Simulation summary

PW91 gives the (010) surface of MgCdZn2O4 in Amm2 (12.0 Å film) a workfunction of 5.49 eV. As measured, Pd3P2S8 (P-3m1) has a volume of 22.54 Å³/atom (diffraction). PBE+D3(BJ) predicts that Pd3P2S8 in P-3m1, trigonal has a volume per atom of 22.3 Å3/atom. r²SCAN predicts that the Ga_{Mg} defect in MgHg2STe2 in P3m1, trigonal (1 of 4 replaced) has a substitution energy E_sub of 1.55 eV. r²SCAN gives the (110) surface of TiWRu2 in P4/mmm (8.4 Å film) (remark: doubtful: it includes the strain energy of another functional's geometry) a surface energy per unit area of 2.59 J m⁻². PBE0@PBE predicts that ordered W0.5Mo0.5O3 in Pm, monoclinic has a calculated band gap of 3.64 eV. RPBE gives the C_{i} (q = 0) defect in NiSi in Pmmn, orthorhombic (32-atom supercell, Ni-rich conditions) (remark: doubtful: it includes the strain energy of another functional's geometry) a defect formation energy of 4.10 eV. GGA-PBEsol predicts that ordered Al0.25In0.5Ga0.25Te0.5Se0.5 in C2, monoclinic has a mass density of 5.705 g cm⁻³, an average nearest-neighbor distance of 2.677 angstrom, an a of 10.39 angstrom, a lattice parameter b of 8.046 angstrom, a lattice constant c of 6.609 angstrom and a conventional unit-cell parameter β of 128.8 degrees. TPSS gives the V_{Ga} (q = 0) defect (site 2 of 3) in ordered Ga0.5Al0.5N in Cm, monoclinic (24-atom host supercell) (remark: doubtful) a calculated largest gap near E_F of 1.228 eV. DFT-LDA predicts that the (11-20) surface plane of ordered Mg0.25Cd0.75Te in R3m, rhombohedral (slab thickness = 11.5 Å) (remark: doubtful: it includes the strain energy of another functional's geometry) has a surface energy per unit area of 0.42 J m⁻². PET-OMAD-S (machine-learned potential) predicts that the (110) surface plane of ZrSnS4 in Imma, orthorhombic (slab thickness = 5.1 Å) has a surface energy per unit area of 0.41 J m⁻². GGA-PBEsol predicts that the (111) surface plane of Pt3Cd in Pm-3m, cubic (slab thickness = 11.5 Å) has a workfunction of 5.13 eV. GGA-PBEsol gives ScInGa2Al4P8 in Pm a harmonic mean of the directional hole effective masses of 0.384 m0 and an energy of mixing ΔE_mix (reference states: InGaAl2P4 and ScGaAl2P4, both in space group Pm) of -0.023 meV/atom. vdW-DF-cx predicts that the V_{K} (q = 0) defect in KMnO2 in Pnma, orthorhombic (32-atom host supercell) has a net spin magnetic moment per cell of 1 μ_B and a highest spin moment of any atom of 3.498 μ_B. GGA-PBEsol gives the (110) surface of L10 NiPt in P4/mmm (5.7 Å film) an average nearest-neighbor distance of 2.562 angstrom, a slab thickness between the outermost nuclei of 3.723 angstrom and a minimum atomic pair distance r_min of 2.545 angstrom. PET-MAD-S 1.6 (machine-learned potential) gives NbWCN in P3m1, trigonal a volume per atom of 10.8 Å3/atom. GGA-PBEsol predicts that the (111) surface plane of NiAg3 in Pm-3m, cubic (slab thickness = 11.3 Å) has a workfunction of 4.76 eV. RPBE gives a (001) thin film of Co (~12 Å thick) a calculated band gap of 0.00 eV. HSE06@PBE gives a nanosheet of ordered MoS0.5Se1.5 in Cm, monoclinic (1-layer slab) a calculated band gap of 2.07 eV. GGA-PBEsol predicts that the (110) surface plane of Sc2CN in P4/mmm, tetragonal (slab thickness = 4.6 Å) has a workfunction of 4.17 eV. GGA-PBE gives the H_{i} (q = 0) defect in LaYO3 in P1, triclinic (30-atom cell, μ_i = μ_i(pure element)) a defect formation energy of 2.02 eV. GGA-PBEsol predicts that the (100) surface of MoNi3 in Pmmn (4.2 Å film) has a surface energy per unit area of 2.50 J m⁻². MACE-MPA-0 (machine-learned potential) gives RuNi in R-3m, rhombohedral a ΔH_f of 0.17 eV per atom. DFT-LDA predicts that Fe substituting for Si in SiSe2 in C2/c (1 in 12) has a net spin magnetic moment per cell of 4 μ_B and a highest spin moment of any atom of 3.086 μ_B. MACE-MPA-0 (machine-learned potential) gives ZrNbCN in R3m, rhombohedral a volume per atom of 11.8 Å3/atom. PBE0@PBE predicts that a (10-10) thin film of CdSe (≈15 Å thick, Se → Te substitution at the outermost Se sites) has an ionization potential (IP) of 5.91 eV. revPBE predicts that the (010) surface plane of HfVO4 in Cmmm, orthorhombic (slab thickness = 6.7 Å) (remark: doubtful) has a degree of spin polarisation around E_F of 100 %. GGA-PBE predicts that the (11-20) surface plane of K4ZnCSe in R3m, rhombohedral (slab thickness = 13.8 Å) has an average nearest-neighbor distance of 2.619 angstrom, a slab thickness between the outermost nuclei of 11.44 angstrom and a minimum atomic pair distance r_min of 1.849 angstrom. GGA-PBEsol predicts that the Cu_{Pt} defect in L12 Fe3Pt (1 of 8 replaced) has a substitution energy E_sub of 0.81 eV. GGA-PBE predicts that the Pt_{Pd} defect (site 4 of 4) in Ba2Pd7Hg3O14 in C2/m, monoclinic (1 of 7 replaced) has a density of states within about 0.4 eV of the Fermi energy of 0.203 states/eV per atom. GGA-PBEsol predicts that the (010) surface plane of PbZnS2 in Cm, monoclinic (slab thickness = 3.8 Å) (remark: doubtful: the cells may differ in a second way, such as a distortion that only some of them made, so their differences needn't come from the stated change) has a conduction band minimum below the vacuum level of 3.03 eV. GGA-PBEsol gives the (010) surface of HfTi3N2 in Amm2 (7.0 Å film) a workfunction of 3.66 eV. GGA-PBEsol gives Sr2HfSnO6 in I4/m, tetragonal (remark: doubtful) a harmonic mean of the directional hole effective masses of 2.078 m0.